BLYP run on CdCl2-type NiCl2 in R-3m (remark: it relaxed far from the starting structure) finished: lattice constant a = 3.579 Å, lattice constant c = 30.669 Å; vs measured: a = 3.481, c = 17.3 Å (CdCl2 type, 298 K)
BLYP run on D024 Pd3Zr finished: lattice constant a = 5.779 Å, lattice constant c = 9.518 Å; vs measured: a = 5.612, c = 9.235 Å
PBE0 run on monoclinic Bi4O9B2 in P2_1/c, No. 14 finished: lattice constant a = 11.158 Å, lattice constant b = 6.667 Å, lattice constant c = 11.099 Å, cell angle β = 90.71 degrees
DFT (r2SCAN) run on Rb5Li6B11O22 in C2 finished: lattice constant a = 11.636 Å, lattice constant b = 7.111 Å, lattice constant c = 13.756 Å, cell angle β = 106.98 degrees
revTPSS run on In(OH)3 in R-3 finished: lattice constant a = 11.398 Å, lattice constant c = 6.912 Å
DFT (r2SCAN) run on hexagonal Co3V in P6_3/mmc, No. 194 finished: lattice constant a = 4.978 Å, lattice constant c = 12.136 Å; vs measured: a = 5.032, c = 12.27 Å (diffraction)
DFT-PBEsol run on C11b tungsten silicide finished: lattice constant a = 3.203 Å, lattice constant c = 7.815 Å; vs measured: a = 3.2, c = 7.81 Å (C11b)
DFT-PBEsol run on UO2 in Fm-3m finished: lattice constant a = 5.355 Å; vs measured: a = 5.457 Å (fluorite)